PBEsol predicts that In substituting for Ge (site 2 of 2) in Ge5SiN8 [I-4] (1 in 10) has a net spin moment of the cell of 0.999 μB and a largest spin moment on one atom of 0.116 μB.

PBEsol gives an O substitutional on N (site 4 of 4) in ordered W0.5Mo0.5N [P3m1] (1 out of 16) (remark: doubtful: it includes the strain energy of another functional's geometry) a substitution energy of -0.80 eV.

SCAN predicts that thenardite (anhydrous sodium sulfate) has a calculated smallest direct gap of 5.778 eV.

PBE predicts that a N substitutional on O (next to 1 Ta) in Ba2ScTaO6 [P4/mmm] (1 out of 24) (remark: doubtful: the moment doesn't fit the electron count, so bands are partly filled on this k-mesh) has a calculated widest gap near the Fermi level of 1.282 eV and a calculated gap between filled and empty levels of 0.000 eV. As measured, undoped Ba2ScTaO6 (Fm-3m) has a band gap of 4.66 eV (powder, diffuse reflectance).

PET-OMat-S (machine-learned potential) predicts that a neutral missing S atom in a sheet of MoSTe (supercell of 36 atoms at an in-plane biaxial strain of +1%, chemical potentials of the pure elements) has a formation energy of 3.24 eV.

r2SCAN predicts that a (110) slab of Li2SiO3 (dilithium metasilicate) [Cmc21] (slab thickness = 9.3 Å) has a calculated smallest direct gap of 4.985 eV.

PET-OMat-S (machine-learned potential) predicts that MoRh [P-6m2] has a volume of 14.8 Å³/atom.

PET-OMat-S (machine-learned potential) predicts that VMoCo2Si2 [Pmn21] has a volume of 12.4 Å³/atom.

r2SCAN gives Cs2PbCdBr3Cl3 [Pmmm] a formation energy of -1.67 eV/atom.

r2SCAN gives the (11-20) TaSiC2 surface [R3m] (slab thickness = 8.0 Å) a density of states within about 0.2 eV of the Fermi level of 0.221 states/eV per atom.

r2SCAN gives the (010) AuCu3Sn4 surface [C2/m] (slab thickness = 10.7 Å) a calculated band gap of 0.00 eV.

LDA gives FeNi3 [Fm-3m] a net magnetic moment of 1.04 μB/atom. In experiments on FeNi3 (Pm-3m), the saturation moment per atom is 1.183 μB (magnetic induction).